Simulation summary

Compound; Symmetry; System; Method; Remark; Result; lab value
HKO(010) surface; No. 14; 5.9 Å thick film; HSEsol; -; calculated smallest direct gap 4.266 eV; -
FrLuSe2; R-3m; (11-20) surface, 10.3 Å film; r²SCAN+rVV10; -; calculated smallest direct gap 2.056 eV; -
AsRhS(001) surface; No. 198; 14.4 Å thick film; r²SCAN+D3(BJ); -; calculated smallest direct gap 0.535 eV; -
Al4AsGaP4(100) surface; No. 44; 5.8 Å thick film; r²SCAN+D3(BJ); -; calculated smallest direct gap 0.862 eV; -
F6K2Zr; No. 15; -; r²SCAN+SOC; -; calculated smallest direct gap 6.449 eV; -
NaHS; R3m; (11-20) surface, 19.9 Å film; MVS; -; calculated smallest direct gap 4.378 eV; -
BiFrNa2(100) surface; No. 59; 8.2 Å thick film; HSE06 hybrid DFT; doubtful: the gap is so narrow that the bands may be crossed or inverted; calculated smallest direct gap 0.180 eV; -
Ca2O4Pt(100) surface; No. 55; 8.6 Å thick film; DFT (PBEsol); -; calculated smallest direct gap 0.491 eV; -
AsAuCa(11-20) surface; No. 186; 4.4 Å thick film; HISS; -; calculated smallest direct gap 1.432 eV; -
AsLi2S4Tl(100) surface; No. 121; 13.2 Å thick film; HSE06 hybrid DFT; -; calculated smallest direct gap 2.551 eV; -
LaAgOSe; P4/nmm; -; HISS; -; "calculated smallest direct gap 2.588 eV; hole mass (harmonic mean over directions) 0.547 m_e"; -
KRbS4Sb2(100) surface; No. 5; 11.4 Å thick film; AM05; -; calculated smallest direct gap 1.681 eV; -
HfTe(11-20) surface; No. 187; 7.4 Å thick film; HSEsol; doubtful: the gap is so narrow that the bands may be crossed or inverted; calculated smallest direct gap 0.117 eV; -
double perovskite La2O6TiZn(010) surface; -; 8.4 Å thick film; DFT (PBEsol); -; calculated smallest direct gap 3.077 eV; bulk La2O6TiZn (P21/c): band gap = 3.9 eV (powder, diffuse reflectance)
Ge2O6SnZn(010) surface; No. 15; 10.2 Å thick film; HISS; -; calculated smallest direct gap 3.816 eV; -
HgSnTe4Tl2; No. 121; -; HISS+SOC; -; calculated smallest direct gap 0.968 eV; -